Calculated properties

- CoPt in Pmma: DFT-LDA (remark: doubtful: it includes the strain energy of another functional's geometry) formation energy from the elements 0.0 eV/atom [experimental value: CoPt (P4/mmm): formation enthalpy = -26.8 kJ/mol (ordered)]
- KMoAsCl2 in P-6m2: PET-OMat-S (machine-learned potential) formation energy from the elements -0.9 eV/atom
- CdGa2As2 in Cmmm: r2SCAN+D3(BJ) formation energy from the elements 0.1 eV/atom
- CdIn2SnO6 in P-6m2: DFT (r2SCAN) (remark: doubtful: it includes the strain energy of another functional's geometry) formation energy from the elements -1.5 eV/atom
- B1 NbC: DFT-LDA formation energy from the elements -0.6 eV/atom [experimental value: formation enthalpy = -33.2 kcal/mol (298 K)]
- SrPbZr2O6 in Pmm2: DFT-LDA formation energy from the elements -3.2 eV/atom
- BiPb2NbO6 in P4/mmm: DFT (r2SCAN) formation energy from the elements -1.6 eV/atom
- CoWSi2 in P4/mmm: DFT (PBE) formation energy from the elements -0.1 eV/atom
- ordered Sn0.5Ge0.5S in P4mm: r2SCAN+rVV10 formation energy from the elements -0.3 eV/atom
- In2O3 in Pbcn: SevenNet-l3i5+D3(BJ) (machine-learned potential) formation energy from the elements -1.6 eV/atom [experimental value: In2O3 (Ia-3): formation enthalpy = -930.9 kJ/mol (298 K)]
- NaLiTa2O6 in R3: DFT (PBE) (remark: doubtful: it includes the strain energy of another functional's geometry) formation energy from the elements -2.6 eV/atom
- Ge2Bi2Te5 in Cm: vdW-DF formation energy from the elements -0.1 eV/atom [experimental value: Ge2Bi2Te5 (P-3m1): formation enthalpy = -210 kJ/mol (powder, 298 K, EMF of concentration cells)]
- AuCu3-type YIn3: DFT-LDA formation energy from the elements -0.5 eV/atom
- SrMgCuAs2 in P3m1: DFT (PBEsol) formation energy from the elements -0.6 eV/atom
- Mg3CdZn2O6 in P3m1: DFT (PBEsol) formation energy from the elements -2.0 eV/atom
- Cs2OsBr6 in Fm-3m: DFT (PBEsol) formation energy from the elements -1.1 eV/atom
- BP in P-6m2: rVV10 formation energy from the elements -0.1 eV/atom [experimental value: BP (F-43m): formation enthalpy = -115.5 kJ/mol, or -0.5984 eV/atom (298 K, fluorine combustion calorimetry)]
- ordered Zn0.5Hg0.5S in P3m1: DFT-LDA formation energy from the elements -0.6 eV/atom
- ordered In0.5Al0.5Bi in R-3m: DFT (PBE) formation energy from the elements 0.1 eV/atom
- In2Ga2Sb3F3 in R3: PET-MAD-S 1.6 (machine-learned potential) formation energy from the elements -0.9 eV/atom
- PbCr2SiO6 in P4mm: rev-vdW-DF2 formation energy from the elements -1.6 eV/atom
- TiTaAgCu2 in I4mm: DFT-LDA (remark: doubtful: it includes the strain energy of another functional's geometry) formation energy from the elements 0.1 eV/atom
- In8P2As3Sb3 in P3m1: DFT-LDA formation energy from the elements -0.1 eV/atom
- InCuGa2O4 in P-6m2: DFT (PBE) formation energy from the elements -1.3 eV/atom